First-principles data

Calculations on D019 lanthanum trialuminide with LAK yield a volume of 22.9 Å³ per atom.
Calculations on langasite-type STGS with r²SCAN yield a volume of 13.2 Å³ per atom. Measurements on it find a volume of 13.15 Å³/atom (diffraction).
With r²SCAN+D4, we obtain for LuCd4O10B3 in No. 8 a volume of 11.6 Å³ per atom. In the lab, it shows a volume of 11.77 Å³/atom (293 K, diffraction).
Calculations on argutite (germanium dioxide) with r²SCAN, at 300 K with vibrations yield a volume of 9.4 Å³ per atom. Experimentally, it has a volume of 9.21 Å³/atom (diffraction).
Calculations on marcasite-type ruthenium diantimonide in No. 58 with HSEsol yield a volume of 20.6 Å³ per atom. In the lab, RuSb2 (Pnnm) shows a volume of 21.05 Å³/atom (diffraction).
Calculations on paramelaconite (Cu4O3) with DFT-LDA yield a volume of 11.3 Å³ per atom. When it is measured, the volume is 12.09 Å³/atom (diffraction).
With BLYP, we obtain for scheelite-type barium molybdate in No. 88 a volume of 17.9 Å³ per atom. Experimentally, it has a volume of 16.67 Å³/atom (298 K, diffraction).
With optB86b-vdW, we obtain for CsOs2O6 in Fd-3m a volume of 14.7 Å³ per atom.
With optB88-vdW, we obtain for Ru4LaSb12 in No. 204 a volume of 24.5 Å³ per atom.
Calculations on pyrochlore Re2Cd2O7 with revTPSS yield a volume of 12.2 Å³ per atom. Experiment gives it a volume of 12.13 Å³/atom (diffraction).
Calculations on Lu7CsSe11 in No. 64 with HSEsol yield a volume of 28.0 Å³ per atom. As measured, it has a volume of 28.19 Å³/atom (293 K, diffraction).
With r²SCAN+D4, we obtain for C15 ZrCr2 in Fd-3m a volume of 16.4 Å³ per atom. In the lab, it shows a volume of 15.65 Å³/atom (diffraction).
Calculations on hübnerite (manganese tungstate) with r²SCAN+U yield a volume of 11.6 Å³ per atom. As measured, MnWO4 (P2/c) has a volume of 11.50 Å³/atom (diffraction).
With r²SCAN+rVV10, we obtain for Ba2B6O9(OH)4 in P21 a volume of 9.8 Å³ per atom. In experiments on it, the volume is 9.86 Å³/atom (296 K, diffraction).
With PBE0, we obtain for L12 Au3Pd in No. 221 a volume of 16.9 Å³ per atom.
With r²SCAN, we obtain for LuN in Fm-3m a volume of 13.4 Å³ per atom. When it is measured, the volume is 13.53 Å³/atom (diffraction).